DFT results

- Ba3SiAlSn2 (Imm2): PET-MAD-S 1.6 (machine-learned potential) B<sub>0</sub> 34 GPa
- Ba<sub>3</sub>SrCu<sub>4</sub>O<sub>8</sub> (Cm), +3% biaxial strain in the (010) plane, other dimensions held: r2SCAN theoretical energy band gap 0.00 eV
- Ti<sub>2</sub>PdNiSi<sub>4</sub> (Pm), -3.6% uniaxial strain along [010]: r2SCAN longest Si–neighbour distance in the first coordination sphere 3.230 Å, ⟨ε<sub>⊥</sub>⟩ 2.258 %
- Fe<sub>3</sub>Pd<sub>5</sub> (Cmmm), spins alternating (100) planes: vdW-DF-cx average DOS within approximately ±0.4 eV of the Fermi level 0.941 states/eV per atom, largest on-site spin moment 3.231 μ_B
- EuHg (Pm-3m): PBEsol volumetric mass density 10.70 g cm⁻³, average nearest-neighbor distance 3.287 Å, cell parameter a 3.796 Å, average distance from the Hg site to its 9 nearest neighbors 3.344 Å; vs experiment: a = 3.88 Å (CsCl type, 298 K)
- BiS<sub>2</sub> (C2/m): HSE06 d<sub>min</sub>(S–first shell) 2.049 Å, longest S–neighbour distance in the first coordination sphere 2.821 Å
- Sr2SeI2 (R-3m), on the lattice of Sr2TeI2: HSE06+D3 B<sub>0</sub> 7 GPa
- Fe3CoS6 (R-3): N12 volume per atom 13.7 Å³ per atom
- InSn<sub>2</sub>Sb<sub>3</sub> (Cm): MACE-MPA-0 (machine-learned potential) volume per atom 37.2 Å³ per atom
- Cd<sub>2</sub>LuPt (Cmcm): r2SCAN heat of formation -0.67 eV per atom
- α-Bi<sub>2</sub>SeO<sub>5</sub> (Aem2): optPBE-vdW volume per atom 16.6 Å³ per atom; vs experiment: volume = 15.91 Å³/atom (293 K, diffraction)
- ScGe3O6H3 (R3m): TPSS (remark: doubtful: it includes the strain energy of another functional's geometry) heat of formation -1.37 eV per atom